DFT results

Q: What does r²SCAN give for Tl2Ac2Ti3O10 [I4/mmm]?
A: The band gap E_g neglecting spin-orbit coupling (r2SCAN) is 1.80 eV.

Task: estimate the r²SCAN result for C12H8Ag2N4 [C2/c].
Answer: band gap E_g neglecting spin-orbit coupling (r2SCAN) 2.67 eV

Task: estimate the r²SCAN result for Ca3MoN4 [Pmn21].
Answer: band gap E_g neglecting spin-orbit coupling (r2SCAN) 3.00 eV

Q: What does r²SCAN give for BaIn2Te2Se2 [Cccm]?
A: The band gap E_g neglecting spin-orbit coupling (r2SCAN) is 1.84 eV.

In the lab, AgHgPS4 (Pc) shows a band gap of 2.63 eV (optical band gap).
Q: What does r²SCAN give for AgHgPS4 [Pc]?
A: The band gap E_g neglecting spin-orbit coupling (r2SCAN) is 1.85 eV.

Task: estimate the r²SCAN result for RuAsTe [P21].
Answer: band gap E_g neglecting spin-orbit coupling (r2SCAN) 0.98 eV

Q: What does r²SCAN give for C22H28Cl6O2Sn2 [P-1]?
A: The band gap E_g neglecting spin-orbit coupling (r2SCAN) is 2.98 eV.

Q: What does r²SCAN give for Ag3NbSe2S2 [Cmm2]?
A: The band gap E_g neglecting spin-orbit coupling (r2SCAN) is 1.66 eV.

Q: What does r²SCAN give for Cs2NbSeS2 [C2/m]?
A: The band gap E_g neglecting spin-orbit coupling (r2SCAN) is 1.13 eV.

Task: estimate the r²SCAN result for RbSrBiCl6 [P-31c].
Answer: band gap E_g neglecting spin-orbit coupling (r2SCAN) 4.77 eV

Q: What does r²SCAN give for RbAgRe2O8 [C2/m]?
A: The band gap E_g neglecting spin-orbit coupling (r2SCAN) is 2.99 eV.

Q: What does r²SCAN give for LuTa7O19 [P-6c2]?
A: The band gap E_g neglecting spin-orbit coupling (r2SCAN) is 3.81 eV.

Task: estimate the r²SCAN result for C2H2K2N8O5 [Pnna].
Answer: band gap E_g neglecting spin-orbit coupling (r2SCAN) 1.54 eV

Task: estimate the r²SCAN result for Rb2NaLiO2 [Ibam].
Answer: band gap E_g neglecting spin-orbit coupling (r2SCAN) 3.28 eV

Task: estimate the r²SCAN result for AlSnTaO6 [P-31c].
Answer: band gap E_g neglecting spin-orbit coupling (r2SCAN) 3.33 eV

Q: What does r²SCAN give for KCu3Te2 [C2/m]?
A: The band gap E_g neglecting spin-orbit coupling (r2SCAN) is 0.88 eV.

Q: What does r²SCAN give for LiYMgCl6 [P-31c]?
A: The band gap E_g neglecting spin-orbit coupling (r2SCAN) is 5.29 eV.

Q: What does r²SCAN give for Rb2TiW3O12 [C2]?
A: The band gap E_g neglecting spin-orbit coupling (r2SCAN) is 3.31 eV.

Task: estimate the r²SCAN result for RbScS2 [R-3m].
Answer: band gap E_g neglecting spin-orbit coupling (r2SCAN) 2.13 eV

Q: What does r²SCAN give for BaBiMgF7 [P21/c]?
A: The band gap E_g neglecting spin-orbit coupling (r2SCAN) is 5.92 eV.

Task: estimate the r²SCAN result for Ba2CeTiO6 [C2/m].
Answer: band gap E_g neglecting spin-orbit coupling (r2SCAN) 2.47 eV

Task: estimate the r²SCAN result for C10H8I2N2O2Pb [C2/c].
Answer: band gap E_g neglecting spin-orbit coupling (r2SCAN) 2.50 eV

Q: What does r²SCAN give for NaTlBeF4 [P21/m]?
A: The band gap E_g neglecting spin-orbit coupling (r2SCAN) is 5.24 eV.

Q: What does r²SCAN give for Rb6SrBr8 [R-3]?
A: The band gap E_g neglecting spin-orbit coupling (r2SCAN) is 4.83 eV.

Task: estimate the r²SCAN result for tetragonal NaBH4 [P42/nmc].
Answer: band gap E_g neglecting spin-orbit coupling (r2SCAN) 6.84 eV

Task: estimate the r²SCAN result for K2YNb5O15 [Cmmm].
Answer: band gap E_g neglecting spin-orbit coupling (r2SCAN) 2.16 eV

Task: estimate the r²SCAN result for C20H38N2O8 [P-1].
Answer: band gap E_g neglecting spin-orbit coupling (r2SCAN) 5.22 eV

Task: estimate the r²SCAN result for Hf2ON2 [C2/m].
Answer: band gap E_g neglecting spin-orbit coupling (r2SCAN) 2.39 eV

Q: What does r²SCAN give for Mg3MoN4 [Pmn21]?
A: The band gap E_g neglecting spin-orbit coupling (r2SCAN) is 3.45 eV.

Task: estimate the r²SCAN result for C15H13Br4NO4 [P-1].
Answer: band gap E_g neglecting spin-orbit coupling (r2SCAN) 2.61 eV

Q: What does r²SCAN give for CsRbCa2P2 [P4mm]?
A: The band gap E_g neglecting spin-orbit coupling (r2SCAN) is 2.08 eV.

Q: What does r²SCAN give for K6ZnO4 [P63mc]?
A: The band gap E_g neglecting spin-orbit coupling (r2SCAN) is 2.11 eV.